Within r²SCANh, silver vanadium trioxide in R-3, No. 148 is found to have an onset energy of strong light absorption (abs. coeff. 10/μm) of 2.773 eV, a reflectivity R(λ = 589 nm) of 25.07 %, an optical constant n at 589 nm of 3.006, a 589 nm extinction coefficient of 0.000, an optical constant n at 193 nm of 1.710 and a 193 nm extinction coefficient of 1.383.

Within HSE06, AlLuB2O6 in R-3, No. 148 ((0001) in-plane biaxial strain of +0.8%) is found to have an onset energy of strong light absorption (abs. coeff. 10/μm) of 8.139 eV, a reflectivity R(λ = 589 nm) of 7.002 %, an optical constant n at 589 nm of 1.720, a 589 nm extinction coefficient of 0.000, an optical constant n at 193 nm of 1.897 and a 193 nm extinction coefficient of 0.000.

Within r²SCAN+rVV10, ordered Sn0.5Ge0.5Se2 in C2/m, No. 12 is found to have an onset energy of strong light absorption (abs. coeff. 10/μm) of 2.229 eV, a reflectivity R(λ = 589 nm) of 32.46 %, an optical constant n at 589 nm of 3.609, a 589 nm extinction coefficient of 0.364, an optical constant n at 193 nm of 1.633 and a 193 nm extinction coefficient of 2.852.

Within r²SCAN, AgGaOS in P21/c is found to have an onset energy of strong light absorption (abs. coeff. 10/μm) of 3.224 eV, a reflectivity R(λ = 589 nm) of 18.40 %, an optical constant n at 589 nm of 2.490, a 589 nm extinction coefficient of 0.162, an optical constant n at 193 nm of 2.094 and a 193 nm extinction coefficient of 1.644.

Within GAM, Ta2Mg2O7 in C2/m, No. 12 is found to have an onset energy of strong light absorption (abs. coeff. 10/μm) of 4.653 eV, a reflectivity R(λ = 589 nm) of 11.09 %, an optical constant n at 589 nm of 1.998, a 589 nm extinction coefficient of 0.000, an optical constant n at 193 nm of 2.285 and a 193 nm extinction coefficient of 0.728.

AlHg2CuTe4 in Pmn21, No. 31 (uniaxial [100] strain of -3%) was studied in r²SCAN, where its onset energy of strong light absorption (abs. coeff. 10/μm) equals 1.815 eV, its reflectivity R(λ = 589 nm) equals 37.65 %, its optical constant n at 589 nm equals 3.835, its 589 nm extinction coefficient equals 1.107, its optical constant n at 193 nm equals 1.581 and its 193 nm extinction coefficient equals 2.082.

Within r²SCAN, bismuth oxyselenide in Immm, No. 71 (using the Bi2O2S cell parameters) (remark: doubtful: a control may not isolate what it is meant to, or may not be quite as described) is found to have an onset energy of strong light absorption (abs. coeff. 10/μm) of 2.021 eV, a reflectivity R(λ = 589 nm) of 37.37 %, an optical constant n at 589 nm of 4.048, a 589 nm extinction coefficient of 0.608, an optical constant n at 193 nm of 1.220 and a 193 nm extinction coefficient of 2.342.

Within PBEsol, cesium hexafluorobromate(V) in R-3m, No. 166 is found to have an onset energy of strong light absorption (abs. coeff. 10/μm) of 3.865 eV, a reflectivity R(λ = 589 nm) of 9.043 %, an optical constant n at 589 nm of 1.860, a 589 nm extinction coefficient of 0.000, an optical constant n at 193 nm of 2.071 and a 193 nm extinction coefficient of 0.010.

Within r²SCAN, CsIH6 in R-3m, No. 166 is found to have an onset energy of strong light absorption (abs. coeff. 10/μm) of 2.146 eV, a reflectivity R(λ = 589 nm) of 30.90 %, an optical constant n at 589 nm of 3.463, a 589 nm extinction coefficient of 0.356, an optical constant n at 193 nm of 0.614 and a 193 nm extinction coefficient of 0.927.

Sc2BaTe4O12 in P-1, No. 2 (uniaxial [100] strain of -1.2%) was studied in sX-LDA, where its onset energy of strong light absorption (abs. coeff. 10/μm) equals 4.785 eV, its reflectivity R(λ = 589 nm) equals 10.73 %, its optical constant n at 589 nm equals 1.974, its 589 nm extinction coefficient equals 0.000, its optical constant n at 193 nm equals 2.357 and its 193 nm extinction coefficient equals 0.875.

HfY2MgO6 in R3, No. 146 was studied in MS0, where its onset energy of strong light absorption (abs. coeff. 10/μm) equals 5.723 eV, its reflectivity R(λ = 589 nm) equals 11.22 %, its optical constant n at 589 nm equals 2.007, its 589 nm extinction coefficient equals 0.000, its optical constant n at 193 nm equals 2.885 and its 193 nm extinction coefficient equals 0.590.

Within r²SCAN, Cd5Mg3S7Te in Cm is found to have an onset energy of strong light absorption (abs. coeff. 10/μm) of 3.525 eV, a reflectivity R(λ = 589 nm) of 18.02 %, an optical constant n at 589 nm of 2.473, a 589 nm extinction coefficient of 0.063, an optical constant n at 193 nm of 2.316 and a 193 nm extinction coefficient of 1.367.

Zr2HfS3Se3 in R3, No. 146 was studied in EV93, where its onset energy of strong light absorption (abs. coeff. 10/μm) equals 1.730 eV, its reflectivity R(λ = 589 nm) equals 46.20 %, its optical constant n at 589 nm equals 4.180, its 589 nm extinction coefficient equals 2.060, its optical constant n at 193 nm equals 1.551 and its 193 nm extinction coefficient equals 2.067.

ordered Sn0.75Ge0.25O2 in Immm, No. 71 ((001) in-plane biaxial strain of -0.8%) was studied in HSE06, where its onset energy of strong light absorption (abs. coeff. 10/μm) equals 5.316 eV, its reflectivity R(λ = 589 nm) equals 9.347 %, its optical constant n at 589 nm equals 1.881, its 589 nm extinction coefficient equals 0.000, its optical constant n at 193 nm equals 2.086 and its 193 nm extinction coefficient equals 0.236.

Within PBEsol+U, Be2Zn2STe3 in Pmm2 (at 2 GPa) is found to have an onset energy of strong light absorption (abs. coeff. 10/μm) of 3.132 eV, a reflectivity R(λ = 589 nm) of 26.98 %, an optical constant n at 589 nm of 3.161, a 589 nm extinction coefficient of 0.040, an optical constant n at 193 nm of 1.689 and a 193 nm extinction coefficient of 2.771.

magnesium boronitride in P4/mmm, No. 123 ((001) in-plane biaxial strain of -1%) was studied in PBEsol, where its onset energy of strong light absorption (abs. coeff. 10/μm) equals 3.301 eV, its reflectivity R(λ = 589 nm) equals 15.95 %, its optical constant n at 589 nm equals 2.324, its 589 nm extinction coefficient equals 0.110, its optical constant n at 193 nm equals 2.509 and its 193 nm extinction coefficient equals 0.995.

Al3BNP3 in Cm (+2% biaxial strain in the (010) plane, other dimensions held) was studied in revM06, where its onset energy of strong light absorption (abs. coeff. 10/μm) equals 4.305 eV, its reflectivity R(λ = 589 nm) equals 21.17 %, its optical constant n at 589 nm equals 2.705, its 589 nm extinction coefficient equals 0.001, its optical constant n at 193 nm equals 3.616 and its 193 nm extinction coefficient equals 1.775.

2H-CuAlO2 in P63/mmc was studied in MN15-L, where its onset energy of strong light absorption (abs. coeff. 10/μm) equals 2.815 eV, its reflectivity R(λ = 589 nm) equals 18.65 %, its optical constant n at 589 nm equals 2.520, its 589 nm extinction coefficient equals 0.000, its optical constant n at 193 nm equals 1.679 and its 193 nm extinction coefficient equals 0.617.

SnGe2SiS8 in P-4, No. 81 was studied in HSE06, where its onset energy of strong light absorption (abs. coeff. 10/μm) equals 3.830 eV, its reflectivity R(λ = 589 nm) equals 19.24 %, its optical constant n at 589 nm equals 2.563, its 589 nm extinction coefficient equals 0.000, its optical constant n at 193 nm equals 2.804 and its 193 nm extinction coefficient equals 1.983.

AlInIr2Ti2Mg2 in P-4m2, No. 115 was studied in LAK, where its onset energy of strong light absorption (abs. coeff. 10/μm) equals 1.598 eV, its reflectivity R(λ = 589 nm) equals 56.85 %, its optical constant n at 589 nm equals 5.836, its 589 nm extinction coefficient equals 2.714, its optical constant n at 193 nm equals 1.454 and its 193 nm extinction coefficient equals 2.427.

SnPd2S6 in C2/m, No. 12 was studied in r²SCAN+D3(BJ), where its onset energy of strong light absorption (abs. coeff. 10/μm) equals 1.238 eV, its reflectivity R(λ = 589 nm) equals 50.21 %, its optical constant n at 589 nm equals 4.192, its 589 nm extinction coefficient equals 2.592, its optical constant n at 193 nm equals 2.016 and its 193 nm extinction coefficient equals 1.217.

Ta3Ba4LiO12 in Im-3m, No. 229 was studied in HSE06, where its onset energy of strong light absorption (abs. coeff. 10/μm) equals 4.922 eV, its reflectivity R(λ = 589 nm) equals 12.21 %, its optical constant n at 589 nm equals 2.074, its 589 nm extinction coefficient equals 0.000, its optical constant n at 193 nm equals 2.232 and its 193 nm extinction coefficient equals 0.609.

Within r²SCAN, Sr2Si3O8 in C2/m, No. 12 is found to have an onset energy of strong light absorption (abs. coeff. 10/μm) of 6.413 eV, a reflectivity R(λ = 589 nm) of 7.951 %, an optical constant n at 589 nm of 1.786, a 589 nm extinction coefficient of 0.000, an optical constant n at 193 nm of 2.056 and a 193 nm extinction coefficient of 0.154.

magnesium hexafluorogermanate in P-31c, No. 163 (using the MgTiF6 cell parameters) was studied in r²SCAN, where its onset energy of strong light absorption (abs. coeff. 10/μm) equals 7.626 eV, its reflectivity R(λ = 589 nm) equals 2.769 %, its optical constant n at 589 nm equals 1.399, its 589 nm extinction coefficient equals 0.000, its optical constant n at 193 nm equals 1.516 and its 193 nm extinction coefficient equals 0.000.

Within PBEsol, In3AuO6 in P-1 (at 2 GPa) is found to have an onset energy of strong light absorption (abs. coeff. 10/μm) of 2.464 eV, a reflectivity R(λ = 589 nm) of 24.93 %, an optical constant n at 589 nm of 2.972, a 589 nm extinction coefficient of 0.242, an optical constant n at 193 nm of 2.091 and a 193 nm extinction coefficient of 0.947.

2H delafossite silver aluminium oxide was studied in HSE06, where its onset energy of strong light absorption (abs. coeff. 10/μm) equals 4.191 eV, its reflectivity R(λ = 589 nm) equals 13.24 %, its optical constant n at 589 nm equals 2.144, its 589 nm extinction coefficient equals 0.000, its optical constant n at 193 nm equals 1.659 and its 193 nm extinction coefficient equals 1.249.

Within TASK, Pb2HfTiO6 in P4/mmm is found to have an onset energy of strong light absorption (abs. coeff. 10/μm) of 4.028 eV, a reflectivity R(λ = 589 nm) of 17.64 %, an optical constant n at 589 nm of 2.448, a 589 nm extinction coefficient of 0.000, an optical constant n at 193 nm of 2.301 and a 193 nm extinction coefficient of 1.655.

Within B1WC, sulfurous anhydride in Aea2, No. 41 (uniaxial [100] strain of +1.6%) is found to have an onset energy of strong light absorption (abs. coeff. 10/μm) of 5.209 eV, a reflectivity R(λ = 589 nm) of 6.186 %, an optical constant n at 589 nm of 1.662, a 589 nm extinction coefficient of 0.000, an optical constant n at 193 nm of 2.223 and a 193 nm extinction coefficient of 0.521. In experiments on SO2 (Aea2), the refractive index is 1.48 (film, at 670 nm, 85 K, two-angle laser interferometry).

Within r²SCAN, CdPb4S5 in I4/mmm, No. 139 is found to have an onset energy of strong light absorption (abs. coeff. 10/μm) of 2.058 eV, a reflectivity R(λ = 589 nm) of 39.60 %, an optical constant n at 589 nm of 4.325, a 589 nm extinction coefficient of 0.536, an optical constant n at 193 nm of 1.089 and a 193 nm extinction coefficient of 1.726.

Sr2SH2 in P-3m1, No. 164 (under +4.5% shear between [1-100] and [0001]) was studied in WC, where its onset energy of strong light absorption (abs. coeff. 10/μm) equals 3.122 eV, its reflectivity R(λ = 589 nm) equals 15.42 %, its optical constant n at 589 nm equals 2.293, its 589 nm extinction coefficient equals 0.000, its optical constant n at 193 nm equals 2.005 and its 193 nm extinction coefficient equals 1.499.

Within PBEsol, GaAlNa4F10 in C2/m, No. 12 is found to have an onset energy of strong light absorption (abs. coeff. 10/μm) of 6.789 eV, a reflectivity R(λ = 589 nm) of 2.565 %, an optical constant n at 589 nm of 1.381, a 589 nm extinction coefficient of 0.000, an optical constant n at 193 nm of 1.592 and a 193 nm extinction coefficient of 0.077.

Within CAM-B3LYP, Ga6As5Sb in Pm, No. 6 is found to have an onset energy of strong light absorption (abs. coeff. 10/μm) of 4.147 eV, a reflectivity R(λ = 589 nm) of 23.21 %, an optical constant n at 589 nm of 2.859, a 589 nm extinction coefficient of 0.000, an optical constant n at 193 nm of 3.864 and a 193 nm extinction coefficient of 1.646.